Computed values

CsNbO3 in Amm2; PBE0@PBE; calculated electronic band gap: 6.31 eV
Ga₄HfTi in Pmmm; PBE; calculated electronic band gap: 0.00 eV
Ga₃InN₄ in P3m1; PBE0@PBE; calculated electronic band gap: 2.27 eV [experiment: In0.25Ga0.75N (alloy, wurtzite, P63mc): band gap = 2.71 eV (film, spectroscopic ellipsometry)]
Mo₃SeTe₇W in Pm, uniaxial strain ε = +1% along [100]; PBE+D3(BJ); calculated electronic band gap: 0.00 eV